| Formula | Symmetry | System | Functional | Remark | Result | expt. |
|---|---|---|---|---|---|---|
| MgZn2O3 | Cmc21 | - | HSE06@PBE | - | calculated band gap 3.21 eV | MgZn2O3 (alloy, P63mc): band gap = 3.99 eV (film, optical transmission) |
| ordered Ba0.5Ca0.5CO3 | R-3m, #166 | - | PBEsol+D3(BJ) | - | volume 13.6 Å³/atom | Ba0.5Ca0.5CO3 (P21): volume = 13.45 Å³/atom (diffraction) |
| TaRu2Co3 | P3m1, #156 | - | MACE-MPA-0 (machine-learned potential) | - | volume 13.2 Å³/atom | - |
| Cr3SnO8 | C2/m, #12 | - | DFT-LDA | - | shortest distance from Cr to its first shell of neighbours 1.861 Å; longest distance from Cr to its first shell of neighbours 1.931 Å | - |
| SrYCoO4 | Cmmm, #65 | Amm2 order with 67% unlike pairs | r2SCAN meta-GGA | doubtful: it includes the strain energy of another functional's geometry | formation energy -2.67 eV/atom | - |
| ordered W0.5Mo0.5Se2 | - | isolated sheet, -0.8% biaxial strain in its plane | r2SCAN meta-GGA | - | electron affinity 3.77 eV | - |
| ReFeAs | P-62m, #189 | - | AM05 | - | net magnetic moment 0.08 μB/atom | - |
| CaGa2 | R-3m | - | DFT (PBE) | doubtful: it includes the strain energy of another functional's geometry | formation energy -0.32 eV/atom | CaGa2 (P63/mmc): formation enthalpy = -116 kJ/mol (give or take 0.05, at 298 K, by liquid-gallium solution calorimetry) |
| CdI2-type PtO2 | - | - | rVV10 | - | volume 11.9 Å³/atom | - |
| ZnFeCr4S8 | F-43m, #216 | - | MACE-MPA-0 (machine-learned potential) | not the ground state; without LO-TO splitting | highest zone-center phonon frequency 352 cm-1 | - |
| SnSi2Ge3 | Imm2, #44 | - | optB88-vdW | doubtful: the gap is so narrow that the bands may be crossed or inverted | calculated smallest direct gap 0.084 eV | - |
| Cr3Ge2 | P-6m2, #187 | - | DFT-LDA | - | bulk modulus 209 GPa | - |
| cubic GaAs | - | +4.5% uniaxial strain along [110] | HSE06 hybrid DFT | - | calculated band gap 0.65 eV | unstrained GaAs (cubic, F-43m): band gap = 1.35 eV |
| Sr2HfPbO6 | Amm2, #38 | - | r2SCAN meta-GGA | - | hole mass (harmonic mean over directions) 0.795 m_e | - |
| SiO2 | Ama2, #40 | - | DFT (PBEsol) | - | static dielectric constant 3.9 | SiO2 (amorphous): static permittivity = 3.9 (298 K) |
| ordered BiTa0.5Nb1.5Ge2Sb | I4mm, #107 | - | WC | - | volume 19.7 Å³/atom | - |